Computed values

Q: What does r2SCAN+rVV10 give for AgCuGa2Te2Se2 in C2?
A: The shear modulus is 22 GPa and the Young's modulus is 59 GPa.

Q: What does DFT (r2SCAN) give for orthorhombic SiS2?
A: The density is 1.92 g/cm³, the energy above competing phases is -440 meV/atom and the cohesive energy is 4.28 eV/atom.
Experiment gives it a density of 2020 kg/m³ (298 K) and a cohesive energy of 4.21 eV per atom (heats of formation).

Task: estimate the DFT (r2SCAN) result for Fe3Co4Ge in P4/mmm.
Answer: net moment 1.97 μB per atom

Q: What does DFT (r2SCAN) give for Nb5Ga3H in I4/mcm (no spin)?
A: The density is 8.16 g/cm³, the cohesive energy is 5.23 eV/atom and the states at Fermi level is 0.384 per eV per atom.

Task: estimate the DFT (r2SCAN) result for Fe8Pt in I4/mmm.
Answer: volume 12.2 Å³ per atom

Task: estimate the DFT (r2SCAN) result for Pt5ZnGa2 in Cmmm.
Answer: shear modulus 78 GPa and Young's modulus 209 GPa

Q: What does DFT (r2SCAN) give for InF3 in R-3c?
A: The density is 4.83 g/cm³ and the cohesive energy is 4.06 eV/atom.
Measurements on it find a density of 4.39 g/cm³ (hexagonal, 298 K) and a cohesive energy of 4.31 eV per atom (heats of formation).

Task: estimate the HSE06 fit to orders, Monte Carlo result for NiPdF6 in R-3.
Answer: Curie temperature by the fit to orders in HSE06 8 K
In the lab, it shows a Curie temperature of 6 K.

Task: estimate the DFT (r2SCAN) result for MnFeGa in Pnma.
Answer: density 7.57 g/cm³, energy above competing phases 13 meV/atom, cohesive energy 3.74 eV/atom and states at Fermi level 0.40 per eV per atom

Task: estimate the DFT (r2SCAN) result for TiGeO4 in I41md.
Answer: net moment 0.00 μB per atom

Task: estimate the DFT (r2SCAN) result for NaFe4B4 in P42/n.
Answer: calculated band gap 0.00 eV

Q: What does DFT (r2SCAN) give for Cd2MnTe3 in P3m1?
A: The largest atomic moment is 4.41 μB, the magnetisation is 0.00 T and the lead of parallel spins over the best other order is -40 meV per magnetic atom.

Q: What does DFT (r2SCAN) give for Mn6FeZnN2 in P4/mmm?
A: The self-consistent anisotropy field in r2SCAN is -0.8 T, the self-consistent magnetic hardness κ in r2SCAN is 0.00, the self-consistent bound on the energy product in r2SCAN is 0 kJ/m³ and the magnetisation μ0M in r2SCAN is 1.59 T.

Task: estimate the DFT (r2SCAN) result for GdNi3 in R-3m.
Answer: bulk modulus 139 GPa

Task: estimate the DFT (r2SCAN) result for CaB2C6 in P6/mmm.
Answer: shear modulus 82 GPa and Young's modulus 206 GPa

Task: estimate the DFT (r2SCAN) result for TiTa2C3 in Immm.
Answer: bulk modulus 315 GPa

Task: estimate the DFT (r2SCAN) result for TiW3 in Immm.
Answer: bulk modulus 256 GPa

Q: What does PBEsol+DMFT at 600 K with a fixed double counting, paramagnetic give for LiY12Co6 in Im-3?
A: The paramagnet's gap by DMFT is 0.0 eV, the mass enhancement by DMFT is 1.11, the electronic heat capacity coefficient γ by DMFT, per formula unit is 61.0 mJ/(mol K²), the largest instantaneous local moment along one axis by DMFT is 1.42 μB and the paramagnet's largest lasting local moment along one axis by DMFT is 0.13 μB.

Task: estimate the DFT (r2SCAN) result for beta-cryolite (Na3AlF6) in Immm.
Answer: energy of formation -3.33 eV per atom
Measurements on Na3AlF6 (cryolite, P21/c) find a formation enthalpy of -792.76 kcal/mol (powder, 298.15 K, HCl solution calorimetry).

Q: What does derived from r2SCAN and from AFQMC on cohesion (with the RPA's size correction) give for LiBeAs in P4/nmm?
A: The cohesive energy by AFQMC per volume is 0.228 eV/Å³.

Task: estimate the PBEsol+DMFT at 600 K result for LiMn2N3 in Cmc21.
Answer: magnetic ions' share of the states at the poorer edge of the gap by DMFT, taken as 0 if there is no gap or a wide band sets it 0.00 % and mean lasting moment of the Mn atoms by DMFT 1.90 μB

Task: estimate the derived from diffusion Monte Carlo on cohesion (with LDA's fixed nodes) and from the RPA on formation and cohesion (on r2SCAN's orbitals) result for Na3BP2 in P21/c.
Answer: shortfall of the RPA's cohesive energy 0.09 eV per atom

Q: What does DFT (r2SCAN) give for ScMn2B in Cmcm?
A: The energy of formation is -0.28 eV per atom.

Task: estimate the r2SCAN+rVV10 result for Bi2SeS2 in Pnma.
Answer: bulk modulus 36 GPa

Task: estimate the r2SCAN+DMFT at 600 K with a fixed double counting result for TaCo4Be3 in P4/mmm.
Answer: magnetic ions' share of the states at the poorer edge of the gap by DMFT, taken as 0 if there is no gap or a wide band sets it 0.00 % and mean lasting moment of the Co atoms by DMFT 0.06 μB

Q: What does DFT (r2SCAN) give for Li5Cu2Fe5O12 in C2?
A: The density is 4.76 g/cm³ and the cohesive energy is 4.72 eV/atom.

Q: What does r2SCAN+rVV10 give for AgPS3 in C2/m?
A: The volume is 21.0 Å³ per atom.
As measured, it has a volume of 21.13 Å³/atom (diffraction).

Q: What does AFQMC on the volume (against r2SCAN+rVV10) give for RaMg2Sb2 in P-3m1?
A: The correction by AFQMC to the volume is -0.9 %.

Q: What does r2SCAN+rVV10 give for a RaSbO2Br(131) slab in Cmcm?
A: The surface energy is 0.51 J/m².

Q: What does DFT (r2SCAN) give for TiIn in P4/mmm?
A: The largest atomic moment is 1.07 μB, the magnetisation is 0.00 T, the size of the spin polarisation at Fermi level is 0.00 % and the lead of parallel spins over the best other order is -17 meV per magnetic atom.

Task: estimate the DFT (r2SCAN) result for the (001) surface of Cs2Ni3S4 in Fmmm (no spin).
Answer: surface energy 0.06 J/m²

Q: What does DFT (r2SCAN) give for Ni6SnTe2 in I4mm (remark: the magnetic order is undecided)?
A: The largest atomic moment is 0.14 μB, the magnetisation is 0.02 T, the size of the spin polarisation at Fermi level is 12 % and the lead of parallel spins over the best other order is 0.0 meV per magnetic atom.